Computed values

Calculations on Au1 Ga1 Te2 [P3m1, #156] with GGA-PBE yield a unit cell dimension a of 4.517 Å and a cell parameter along the c axis of 7.241 Å. Calculations on an ultrathin sheet of ordered GaTe0.5Se0.5 [R3m, #160] (4 layers) with r²SCAN+D3(BJ) yield an energy of cleavage of 0.29 J m-2. Calculations on zinc-blende CdS [F-43m] with MACE-MPA-0 (machine-learned potential) yield a heat of formation of -0.65 eV/atom. When CdS (F-43m) is measured, the formation enthalpy is -148 kJ/mol (give or take 0.022, at 298 K, by oxide melt solution calorimetry). With HSE06 hybrid DFT, we obtain for the neutral point defect V_O (site 1 of 4) in Ag1 Fe1 Mo2 O8 [P2, #3] (24-atom cell) (remark: not the ground state; doubtful) a calculated largest energy gap near the Fermi level of 1.110 eV. With HSE06@PBE, we obtain for the neutral point defect V_Sn in a sheet of ordered Sn0.5Ge0.5S2 (24-atom cell) an ionization potential (IP) of 6.52 eV. Calculations on the neutral point defect V_N in ordered Zr0.5Ti0.5N [R-3m, #166] (28-atom cell, from the pure elements) with r2SCAN meta-GGA yield a defect formation energy of 3.28 eV. Calculations on Sn3PtSe8 [P-3m1] with DFT-LDA yield a calculated HOMO-LUMO energy gap ΔEHL of 0.022 eV. Calculations on the point defect Se_S (6-fold site) in Nb3 S4 [P63/m, #176] (1 in 16) with GGA-PBE (remark: doubtful) yield a density of states within about 0.4 eV of the Fermi energy of 0.383 states/eV per atom. Calculations on Pb substituting for Ga (site 2 of 3) in InGa3Te2Se2 [P3m1] (1 in 12) with DFT-LDA (remark: doubtful: it includes the strain energy of another functional's geometry) yield a substitution energy of 1.14 eV. With PET-OMat-S (machine-learned potential), we obtain for the point defect Ga_Si (site 5 of 5) in Ge1 Si5 W3 [Cm, #8] (1 in 15) a substitution energy of 0.58 eV. Calculations on the point defect Cl_Se in Hg1 S1 Se1 Zn1 [Pmm2, #25] (1 in 8) with GGA-PBEsol (remark: doubtful) yield a substitution energy of 0.11 eV. With HSE06@PBE, we obtain for the (010) facet of alumotantite (aluminum tantalate) (16.9 Å film) an electron affinity χ of 3.12 eV. With HSE06@PBE, we obtain for the neutral point defect V_Te (site 1 of 2) in Cd4 S1 Se1 Te2 [Pm, #6] (32-atom cell) a calculated largest energy gap near the Fermi level of 1.335 eV and a calculated HOMO-LUMO energy gap ΔEHL of 1.335 eV. With DFT-LDA, we obtain for CsRbSnI4Br2 [I-4m2] a volume of 37.5 A^3/atom. Calculations on the (110) surface of TiO2(B) [C2/m] (10.7 Å film) with HSEsol yield an electron affinity χ of 4.15 eV. In experiments on TiO2 (phase not stated), the electron affinity is 4.8 eV (single crystal, (110) face, derived from measured work function minus bulk Fermi level depth, UPS and conductivity). Calculations on As1 Nb1 O10 Sb1 Ta1 [Amm2, #38] with GGA-PBEsol (remark: doubtful: it includes the strain energy of another functional's geometry) yield a heat of formation of -1.88 eV/atom. With rev-vdW-DF2, we obtain for HfTiSe4 [P-3m1] a density of states within about 0.4 eV of the Fermi energy of 0.292 states/eV per atom. Calculations on the point defect Ge_Si in β-cristobalite silica [I-42d, #122] (1 in 8) with GGA-PBE yield a unit cell dimension a of 5.031 Å, a cell parameter along the c axis of 7.424 Å, an average distance from the impurity site to the 4 nearest atoms of 1.748 Å and a relative change in volume per atom of 0.101 %. Calculations on the neutral point defect Ta_W in S2 Se2 Ta1 W1 [P3m1, #156] (24-atom cell) with r²SCAN+D3(BJ) yield an average outward displacement of the defect's nearest neighbors of 0.025 Å and a max. displacement of host atoms of 0.033 Å. Calculations on a neutral N interstitial in MoN [P63/mmc] (32-atom cell) with TPSS yield a density of states within about 0.4 eV of the Fermi energy of 0.361 states/eV per atom. Calculations on the (010) facet of ordered Sn0.5Si0.5O2 [Cmmm, #65] (6.5 Å film) with GGA-PBE yield a calculated band gap of 1.53 eV. Calculations on Al6 Ni5 Pd1 [C2/m, #12] with GGA-PBEsol yield a unit cell dimension a of 8.211 Å, a unit-cell edge length b of 5.783 Å, a cell parameter along the c axis of 6.469 Å, a density of 6.397 g/cm^3, an average distance from each atom to its closest neighbor of 2.480 Å and a lattice parameter β (conventional cell) of 108.3 deg. Calculations on ordered Ge0.5Si0.5O2 [C2, #5] with HSE06@PBE yield a calculated band gap of 6.07 eV. Calculations on TiSn3S4Se4 [C2/m] with PET-OMAD-S (machine-learned potential) yield a bulk modulus of 36 GPa. Calculations on Pb2 S1 Se3 Sn2 [I4/mmm, #139] with DFT-LDA yield a calculated band gap of 0.00 eV. Calculations on the (010) facet of Ge2 Ni1 Pt1 [P21/m, #11] (5.4 Å film) with SevenNet-0 (machine-learned potential) yield an E_surf of 1.00 J m-2. With GGA-PBE, we obtain for the (11-20) facet of ferroelectric lithium tantalate [R3c, #161] (7.7 Å film) (remark: doubtful: it includes the strain energy of another functional's geometry) an E_surf of 1.28 J m-2. Calculations on the (100) facet of Al2 As3 Ga1 [Imm2, #44] (8.1 Å film) with HSE06@PBE yield a calculated band gap of 1.82 eV. With LAK, we obtain for the (110) surface of zinc-blende CdTe [F-43m] (11.7 Å film) an electron affinity χ of 3.76 eV. In experiments on CdTe (F-43m), the electron affinity is 4.28 eV. With SevenNet-l3i5 (machine-learned potential), we obtain for the (11-20) facet of Ir1 Ru1 [R-3m, #166] (8.0 Å film) an E_surf of 2.85 J m-2. Calculations on the (110) facet of C5 W6 [C2/m, #12] (4.4 Å film) with r2SCAN meta-GGA yield an average distance from each atom to its closest neighbor of 2.016 Å, a vertical distance between the film's topmost and bottommost nuclei of 3.165 Å and a shortest nearest-neighbor distance of 1.974 Å. With rev-vdW-DF2, we obtain for the (001) facet of Co2 Cu1 [P2/m, #10] (12.1 Å film) a density of states within about 0.2 eV of the Fermi energy of 1.109 states/eV per atom, a spin polarization near EF of -70.51 % and a largest local magnetic moment (spin contribution) of 1.685 μ_B.